DFT results

The (001) surface of UMoC2 (space group Pnma) (11.0 Å film) was studied in PBEsol+D3(BJ)-ATM+SOC, where its work function equals 4.80 eV.
Within PBEsol+SOC, K substituting for Ba in BaOsF6 (space group R-3m) (1 in 4) (remark: doubtful: the moment doesn't fit the electron count, so bands are partly filled on this k-mesh) is found to have a net spin moment of the cell of 7.483 μB, a largest spin moment on one atom of 1.463 μB and a largest orbital moment on one atom, in size of 0.303 μB.
Within HSE06 hybrid DFT, LiMnZrS4 (space group Imma) (remark: doubtful: it includes the strain energy of another functional's geometry) is found to have an energy of formation of -1.32 eV per atom.
LaScCu4 (space group P6/mmm) was studied in r2SCAN meta-GGA, where its volume equals 18.0 Å³ per atom.
Within revTPSS, a neutral Cs vacancy (V_Cs) in CsCrTe2 (space group No. 160) (calculated in a cell of 28 atoms) (remark: doubtful: the moment doesn't fit the electron count, so bands are partly filled on this k-mesh) is found to have a net spin moment of the cell of 20.4 μB and a largest spin moment on one atom of 3.229 μB.
Hf at the Pt position (Hf_Pt) in L12 CrPt3 (space group No. 221) (sublattice concentration 1/24) was studied in r2SCAN meta-GGA, where its density of states within about 0.4 eV of the Fermi level equals 0.973 states/eV per atom, its spin polarisation near the Fermi level equals 52.72 % and its largest spin moment on one atom equals 3.280 μB.
Within r2SCAN meta-GGA, BaNiO2 (space group No. 63) is found to have a volume of 15.7 Å³ per atom. In the lab, it shows a volume of 15.66 Å³/atom (diffraction).
Within HSE06 hybrid DFT, As at the Cu position (As_Cu) in rhombohedral perovskite LaCuO3 (sublattice concentration 1/8) (remark: doubtful: the cells may differ in a second way, such as a distortion that only some of them made, so their differences needn't come from the stated change) is found to have a density of states within about 0.4 eV of the Fermi level of 0.061 states/eV per atom.
Within v2-sregTM, GdSn2 (space group No. 63) is found to have a density of states within about 0.2 eV of the Fermi level of 0.483 states/eV per atom, a spin polarisation near the Fermi level of -11.91 % and a largest spin moment on one atom of 6.856 μB.
Within PET-MAD-S 1.6 (machine-learned potential), Sc at the Zr position (Sc_Zr) (8-fold site) in Zr5Ge4 (space group No. 193) (sublattice concentration 1/20) is found to have a substitution energy of 0.13 eV.
A (110)-oriented slab of TiRhAs (film thickness ~8 Å, plane indexed on the ordered lattice, P replacing the outermost As atoms) was studied in DFT (PBEsol), where its ionization potential equals 4.03 eV.
Within PET-OMat-S (machine-learned potential), Ca3Mg3In2Ga (space group No. 189) is found to have a lowest optical phonon at the zone centre (negative if imaginary) of 80.07 cm⁻¹.
A neutral Co-on-S antisite defect (Co_S) (3-fold site) in Co4InS8 (space group No. 216) (supercell size: 26 atoms, reference: pure elements) was studied in DFT (PBEsol), where its defect formation energy equals 2.86 eV.
A neutral Pt vacancy (V_Pt) (site 1 of 4) in Mn2Pt9Pd (space group No. 123) (supercell size: 48 atoms, reference: pure elements) was studied in MACE-MPA-0 (machine-learned potential), where its defect formation energy equals 1.53 eV.
Within HSE06 hybrid DFT, a neutral Si vacancy (site 1 of 3) in Si3CGe2 (space group Cm) (36-atom cell, from the pure elements) (remark: doubtful: it includes the strain energy of another functional's geometry) is found to have a defect formation energy of 4.12 eV.
Within DFT (PBEsol), a neutral P vacancy (V_P) (site 2 of 2) in Sr8AsP5 (space group No. 82) (calculated in a cell of 28 atoms) is found to have a density of states within about 0.4 eV of the Fermi level of 0.494 states/eV per atom.
Within MS-PBEl, Pb substituting for In (10-fold site) in BaLa3In2 (space group Pmc21) (1 in 8) is found to have a density of states within about 0.4 eV of the Fermi level of 1.032 states/eV per atom.
Within optPBE-vdW, a neutral Co vacancy (V_Co) in CoGeTe (space group No. 61) (calculated in a cell of 24 atoms) (remark: doubtful) is found to have a net spin moment of the cell of 0.342 μB and a largest spin moment on one atom of 0.061 μB.
Within HSE06 hybrid DFT, the neutral Se self-interstitial (Se_i) in Cd4Se3Te (space group No. 38) (calculated in a cell of 32 atoms) is found to have a calculated widest gap near the Fermi level of 1.394 eV and a calculated gap between filled and empty levels of 1.394 eV.
a (010)-oriented Ag2CdGeSeTe3 surface (space group No. 8) (slab thickness = 4.4 Å) was studied in HSE06 hybrid DFT, where its electron affinity equals 3.67 eV.
Within r2SCAN meta-GGA, a (110)-oriented SrCuGe surface (space group No. 109) (slab thickness = 6.1 Å) is found to have a surface energy of 0.87 J/m².
A neutral Al vacancy (V_Al) in KNaAl2Si2 (space group No. 99) (calculated in a cell of 48 atoms) was studied in r2SCAN+D4 (remark: doubtful: the moment doesn't fit the electron count, so bands are partly filled on this k-mesh), where its calculated gap between filled and empty levels equals 0.000 eV.
A neutral Ti-on-Ta antisite defect (Ti_Ta) (site 1 of 2) in Ti4Ta3NbC8 (space group No. 2) (calculated in a cell of 32 atoms) was studied in HSE06 hybrid DFT, where its density of states within about 0.4 eV of the Fermi level equals 0.232 states/eV per atom.
The neutral F self-interstitial (F_i) in Rb2KPdF6 (space group No. 87) (calculated in a cell of 30 atoms) was studied in r2SCAN-L, where its density of states within about 0.4 eV of the Fermi level equals 0.405 states/eV per atom.